Computed values

* Mg2Cs2Br3I3 (#187), neutral vacant cesium site (Va(Cs)) (site 1 of 2), calculated in a cell of 30 atoms: LAK net μ_spin per cell 1 μB, maximum site-projected spin moment 0.085 μB
* AuNa3O (#221): r2SCAN hole effective mass (harmonic mean over directions) 0.755 m_e
* InGaSb2 (P3m1), (11-20) surface, 8.9 Å film: PBE (remark: doubtful: it includes the strain energy of another functional's geometry) E_surf 0.3 J/m^2
* ZnK4PAs (#160), neutral vacant zinc site (Va(Zn)), relative to the pure elements, supercell of 28 atoms: LDA (remark: doubtful: it includes the strain energy of another functional's geometry) formation energy E_f 1.7 eV
* tetragonal WSi2, (110) face, 4.6 Å thick film: MACE-MPA-0 (machine-learned potential) E_surf 1.9 J/m^2
* Al3Cu (#164), gallium substitutional on aluminum (Ga(Al)) (next to 9 Al and 3 Cu), 1 in every 27 substituted: PET-OMat-S (machine-learned potential) substitution energy E_sub 0.1 eV
* TiHfGe2Si2 (#22), tantalum substitutional on titanium (Ta(Ti)), 1 in every 6 substituted: LDA N(E) within ~0.4 eV of E_F 0.330 states/eV per atom
* Cd2Mg2SSeTe2 (#25): PBEsol enthalpy of formation -0.7 eV per atom
* EuO (#225): PBE Hill-averaged shear modulus G_H 63.38 GPa, polycrystalline Young's modulus (Hill) 156.1 GPa, elastic stiffness c11 198.2 GPa, elastic stiffness c12 46.24 GPa, elastic stiffness c44 56.15 GPa, maximum site-projected spin moment 6.579 μB; vs experimental value: C11 190 GPa (ultrasonic velocity), C12 42.5 GPa (single crystal, 78 K, ultrasonic velocities), C44 54 GPa (ultrasonic velocity), ordered moment 6.9 μB (rock salt, for Eu)
* Al4GaInN6 (#8), neutral gallium interstitial (Ga(i)), calculated in a cell of 24 atoms: r2SCAN computed largest energy gap near the Fermi level 0.941 eV, computed energy of the lowest unoccupied state relative to the highest occupied state 0.525 eV
* TaSiCSn (Pmm2): PBEsol N(E) within ~0.4 eV of E_F 0.507 states/eV per atom
* SnHfO3 (R-3), sheet, 1 layer: LAK E_vac − E_CBM 1.8 eV
* AuBe5-type ZrNi5 (F-43m), Pd substituting for Ni (6-fold site), 20% Pd: PBE net μ_spin per cell 0.583 μB, maximum site-projected spin moment 0.317 μB
* MoZrN2 (#187), (11-20) face, 8.8 Å thick film: PBEsol N(E) within ~0.2 eV of E_F 0.493 states/eV per atom
* CdBe4Se5 (I-4m2), (100) surface, 3.7 Å film: PBEsol computed E_g (direct) 2.146 eV
* buetschliite (CaK2C2O6), aluminum substitutional on carbon (Al(C)), x_Al = 25%: r2SCAN unit cell dimension a 5.538 Å, c 18.09 Å, mean dopant–neighbour distance over the 3 closest atoms 1.670 Å, change in average atomic volume 6.101 %
* beta-Si3N4: HSE06+D4 computed largest energy gap near the Fermi level 5.810 eV, computed energy of the lowest unoccupied state relative to the highest occupied state 5.810 eV; vs experimental value: Si3N4 (amorphous): band gap 5.0 eV (298 K)
* In5GaSe6 (Cm), sheet, 1 layer: HSE06@PBE computed E_g (direct) 2.356 eV
* InYH6O6 (#174): r2SCAN (remark: doubtful: it includes the strain energy of another functional's geometry) enthalpy of formation -1.7 eV per atom
* SnGeSSe (Pm): LDA (remark: doubtful) conduction-band effective mass 0.41 m_e
* cubic SnBaO3 (#221): r2SCAN atomic volume 14 Å^3/atom; vs experimental value: volume 13.87 Å³/atom (diffraction)
* NiCoTiSi6 (#156), gallium substitutional on silicon (Ga(Si)) (next to 3 Co, 1 Ni and 6 Si), x_Ga = 16.7%: AM05 N(E) within ~0.4 eV of E_F 0.353 states/eV per atom
* monoclinic HfO2 (#14), (010) face, 10.3 Å thick film: PBE computed band gap E_g 2.0 eV; vs experimental value: bulk HfO2 (monoclinic, P21/c): band gap 5.8 eV
* CuNi (#187), (11-20) face, 6.2 Å thick film: PBE N(E) within ~0.2 eV of E_F 1.047 states/eV per atom, spin polarization near the Fermi level -58.54 %, maximum site-projected spin moment 0.636 μB
* CaGa4 (C2/m): PBE enthalpy of formation -0.4 eV per atom
* chalcopyrite GaLiSe2: MS2 (remark: doubtful: it includes the strain energy of another functional's geometry) enthalpy of formation -1.0 eV per atom
* VTaCN (#8): PBEsol atomic volume 10 Å^3/atom
* Cd3Se2Te (#186), (10-10) face, 3.8 Å thick film: r2SCAN E_vac − E_CBM 3.7 eV
* Pb8Se3STe4 (#139): HSE06 computed band gap E_g 0.6 eV
* NiPtGeSi (#26), (010) face, 17.6 Å thick film: PBEsol average nearest-neighbor distance 2.355 Å, slab thickness between the outermost nuclei 16.36 Å, shortest nearest-neighbor distance 2.310 Å
* Zr2HfCN2 (#71), (010) face, 9.2 Å thick film: PBE E_surf 1.5 J/m^2
* PdPtTi2Si2 (#31), (100) face, 5.7 Å thick film: PBEsol vacuum work function 4.3 eV